DFT results

triclinic SbAsP2 (space group P1), two-dimensional (2D) nanosheet, 1 layer thick
functional: PBE+D3
remark: doubtful
conduction band minimum below the vacuum level: 3.37 eV

CeO2 (space group I41/amd), (100) surface, 6.4 Å film
functional: DFT (LDA)
conduction band minimum below the vacuum level: 3.66 eV
experiment: CeO2 (Fm-3m): electron affinity 4 eV (from conduction band minimum versus vacuum)

monoclinic Al6NbHf (space group C2/m)
functional: DFT (PBE)
lowest optical phonon frequency at Γ (imaginary shown as negative): 134.9 cm^-1

rhombohedral Bi2Se3 (space group R-3m), two-dimensional (2D) nanosheet, thickness of 3 layers
functional: hybrid DFT (HSE06)
theoretical band gap: 0.79 eV
experiment: Bi2Se3 (tetradymite-type layered, R-3m): optical gap 0.82 eV (few layers, film, 2 layers, optical absorption)

monoclinic W2TaSi6 (100) surface (space group C2/m), film 11.9 angstroms in thickness
functional: DFT (r2SCAN)
⟨dNN⟩: 2.562 Å
slab thickness between the outermost nuclei: 10.31 Å
smallest interatomic separation: 2.505 Å

rhombohedral ordered In0.5Al0.5Sb (11-20) surface (space group R3m), film 6.7 angstroms in thickness
functional: MS2
conduction band minimum below the vacuum level: 4.75 eV

SnSiO4 (space group I41md)
functional: MS2
remark: doubtful: it includes the strain energy of another functional's geometry
enthalpy of formation: -2.08 eV atom⁻¹

GaAlSiO5 (space group Pc)
functional: DFT (PBEsol)
remark: doubtful: it includes the strain energy of another functional's geometry
enthalpy of formation: -2.58 eV atom⁻¹

monoclinic ordered Ta1.5Nb0.5O5 (space group Pm)
functional: DFT (PBE)
enthalpy of mixing ΔH_mix from the Pbam end members Ta2O5 and Nb2O5: 0.748 meV atom⁻¹

monoclinic MoWS2Se2 (space group Pm), two-dimensional (2D) nanosheet, thickness of 3 layers
functional: HSE06@PBE
theoretical band gap: 1.52 eV
experiment: MoWS2Se2 (alloy, P63/mmc): optical gap 1.74 eV (nanostructure, UV-Vis absorbance)

orthorhombic ordered Hf0.75Ti0.25O2 (space group C222), neutral oxygen vacancy (site 1 of 3), supercell of 36 atoms
functional: WC
theoretical max. energy gap near EF: 2.544 eV
theoretical gap between the highest occupied and lowest unoccupied levels: 0.391 eV

Cu (space group Fm-3m), (001) surface, 16.3 Å film
functional: DFT (PBE)
vacuum work function: 4.52 eV
experiment: work function 4.6 eV (single crystal, (001) face)

Ti2HfCN2 (space group Imm2), Fe substituting for Ti (site 2 of 2), 1 in 10
functional: DFT (PBEsol)
substitutional energy: 4.07 eV

wurtzite GaAs
functional: PBE+D3(BJ)
remark: doubtful: it includes the strain energy of another functional's geometry
enthalpy of formation: -0.30 eV atom⁻¹
experiment: GaAs (F-43m): formation enthalpy -71 kJ/mol (298 K)

monoclinic NbYO4 (space group P21)
functional: DFT (PBEsol)
CBM effective mass: 1.49 m_0

SnSiGe2 (space group P3m1)
functional: DFT (LDA)
density of electronic states g(E) within roughly 0.2 eV on either side of the Fermi level: 0.092 states/eV per atom